DFT results

crystal & space group & theory & result & measured \\
\hline
silver sulphide (Ag$_2$S) & #63 & PET-OMat-S (machine-learned potential) & volume 22.8 Å³/atom & Ag2S (P21/c): volume = 18.95 Å³/atom (diffraction) \\
tungsten trisulfide (WS$_3$) & #74 & DFT-PBE & density of states within about 0.4 eV of the Fermi level 0.513 states/eV per atom & - \\